Computed values

AlPb₂PS₆ (space group Fm3̄m) / DFT-PBEsol / density of states within about 0.2 eV of the Fermi level: 0.584 states/eV per atom
LaPt3B (space group P6/mmm) / r2SCAN+rVV10 / density of states within about 0.2 eV of the Fermi level: 0.388 states/eV per atom
CdI2-type FeI₂ / r2SCAN+rVV10 / density of states within about 0.2 eV of the Fermi level: 0.888 states/eV per atom / mean Fermi velocity: 1.412 10⁵ m/s / spin polarisation near the Fermi level: -100 % / largest spin moment on one atom: 3.505 μB; vs lab value: ordered moment = 3.7 μB (for Fe)
SrPdO₂ (space group P4/mmm), with the lattice vectors of BaPdO₂ / DFT-PBEsol (remark: doubtful) / density of states within about 0.2 eV of the Fermi level: 0.608 states/eV per atom
TiTaSi₂ (space group Immm) / DFT-PBE / density of states within about 0.2 eV of the Fermi level: 0.479 states/eV per atom / mean Fermi velocity: 5.422 10⁵ m/s
Pb₃Ge₅ (space group Pm) / DFT-PBE / density of states within about 0.2 eV of the Fermi level: 0.312 states/eV per atom
AgInTe₂ (space group R3̄m) / r2SCAN+D4 / density of states within about 0.2 eV of the Fermi level: 0.460 states/eV per atom / mean Fermi velocity: 5.762 10⁵ m/s / energy relative to the I-42d structure: 86.73 meV/atom
Zr₄C₃N (space group R3̄m) / DFT-PBEsol / density of states within about 0.2 eV of the Fermi level: 0.168 states/eV per atom
SnP3 (space group R-3m), at 8 GPa / WC / density of states within about 0.2 eV of the Fermi level: 0.213 states/eV per atom
LuYOsCu (space group F4̄3m) / DFT-PBEsol / density of states within about 0.2 eV of the Fermi level: 0.521 states/eV per atom / mean Fermi velocity: 5.754 10⁵ m/s / shear modulus (Hill average): 50.49 GPa / Young's modulus (Hill average): 132.7 GPa / elastic constant C11: 171.6 GPa / elastic constant C12: 92.21 GPa
Mo₄O₅ (space group I4/m), with the lattice vectors of Ti₄O₅ / r2SCAN+rVV10 / density of states within about 0.2 eV of the Fermi level: 0.478 states/eV per atom
Li₃La (space group P4/mmm) / WC / density of states within about 0.2 eV of the Fermi level: 1.638 states/eV per atom / mean Fermi velocity: 1.694 10⁵ m/s
B2 TiPt / AM05+SOC / density of states within about 0.2 eV of the Fermi level: 1.370 states/eV per atom / mean Fermi velocity: 3.777 10⁵ m/s
Co2PtNiSi4 (space group Pm), +2% biaxial strain in the (010) plane / DFT-PBEsol / density of states within about 0.2 eV of the Fermi level: 0.336 states/eV per atom / energy relative to the unstrained cell: 4.207 meV/atom / mean in-plane stress, positive in tension: 2.580 GPa
MoReS₄ (space group P6̄m2) / DFT-PBE / density of states within about 0.2 eV of the Fermi level: 0.572 states/eV per atom
BaCuGaP₂ (space group I4̄m2) / DFT-PBE (remark: doubtful) / density of states within about 0.2 eV of the Fermi level: 0.103 states/eV per atom
La₂Au₂SnAs (space group P6̄m2), (0001)-plane biaxial strain: -3%, cell clamped out of plane / DFT-PBEsol / density of states within about 0.2 eV of the Fermi level: 0.874 states/eV per atom
Ta2WSi6 (space group C222) / DFT-PBE / density of states within about 0.2 eV of the Fermi level: 0.284 states/eV per atom
NiPdGeSi (space group Pm) / rev-vdW-DF2 / density of states within about 0.2 eV of the Fermi level: 0.255 states/eV per atom
HfSSe (space group P6̄m2), under 1 GPa / PBE+D3(BJ) (remark: doubtful) / density of states within about 0.2 eV of the Fermi level: 0.172 states/eV per atom
RuIr (space group P6̄m2), (101̄0)-plane biaxial strain: +1%, cell clamped out of plane / DFT-PBEsol / density of states within about 0.2 eV of the Fermi level: 0.903 states/eV per atom / mean Fermi velocity: 5.448 10⁵ m/s / energy relative to the unstrained cell: 7.405 meV/atom / mean in-plane stress, positive in tension: 8.520 GPa
WMo₃N₄ (space group P6̄m2) / revPBE / density of states within about 0.2 eV of the Fermi level: 0.361 states/eV per atom
Mg₂AuAg (space group Fm3̄m), (111)-plane biaxial strain: +3%, cell clamped out of plane / DFT (LDA) / density of states within about 0.2 eV of the Fermi level: 0.273 states/eV per atom / mean Fermi velocity: 12.57 10⁵ m/s / mean in-plane stress, positive in tension: 5.688 GPa
beta-Sn / DFT (LDA) / density of states within about 0.2 eV of the Fermi level: 0.445 states/eV per atom / mean Fermi velocity: 13.27 10⁵ m/s / shear modulus (Hill average): 24.42 GPa / Young's modulus (Hill average): 64.26 GPa / elastic constant C11: 84.18 GPa / elastic constant C12: 56.22 GPa; vs lab value: shear modulus = 20.6 GPa (β (tetragonal)), Young's modulus = 49.9 GPa (cast), C11 = 75.29 GPa (white tin, single crystal, 288 K), C12 = 61.56 GPa (white tin, single crystal, 288 K)